First-principles data

Crystal, Symmetry, Theory, Remark, Calculated E_gap [eV], experimental value
ilmenite-type ZnSnO3, R-3, GW (G0W0@r2SCAN), -, 3.74, "optical gap 3.7 eV (at an unstated temperature, by optical absorption)"
monoclinic BaCu10P4, "C2/m, no. 12", DFT-r2SCAN, -, 0.00, -
trigonal Ti2Ni4Cu3, "P-3m1, no. 164", DFT-r2SCAN, -, 0.00, -
orthorhombic SrMg2ReN4, "Pmn2_1, no. 31", DFT-HSE06, -, 1.18, -
orthorhombic RbEuI3, "Cmcm, no. 63", DFT-HSE06, -, 3.14, -
C2H9Ag2N2S3Sb, Pc, DFT-HSE06, -, 3.10, -
RbTlCr2O8, P-3, DFT-HSE06, -, 3.46, -
tetragonal Fe2AlO4, "P4_122, no. 91", DFT-HSE06, -, 1.30, -
FrNiAsO4, R-3, DFT-HSE06, -, 4.44, -
AgV4Se8, C2/m, DFT-HSE06, -, 0.00, -
trigonal SnS, "P3m1, no. 156", DFT-HSE06, -, 0.67, "SnS (orthorhombic, Pnma): band gap 1.09 eV (300 K)"
BiAlGeO5, C2/c, DFT-HSE06, -, 3.69, -
monoclinic K2CeCl8, "C2/m, no. 12", DFT-HSE06, -, 3.00, -
D03 PrMg3, -, DFT-r2SCAN, 4f levels left out, 0.00, -
monoclinic CsKAgI3, "P2_1/m, no. 11", r2SCAN+rVV10, -, 3.04, -
rhombohedral EuPdF6, "R-3, no. 148", DFT-HSE06, -, 2.28, -
orthorhombic VIr2Pd, "Ama2, no. 40", DFT-r2SCAN, -, 0.00, -
In4SbS8, Cm, DFT-HSE06, -, 0.19, -
monoclinic Nb12WO33, "C2, no. 5", DFT-HSE06, -, 3.44, -
orthorhombic Ta5Fe6Al, "Immm, no. 71", DFT-r2SCAN, -, 0.00, -
monoclinic Y6P2Te3Se, "C2/m, no. 12", DFT-HSE06, -, 0.00, -
Pd5InAl, P4/mmm, DFT-r2SCAN, -, 0.00, -
monoclinic K2PbCl8, "C2/m, no. 12", r2SCAN+rVV10, -, 1.84, -
monoclinic C2H8FN4O4P, "Cc, no. 9", DFT-HSE06, -, 6.63, -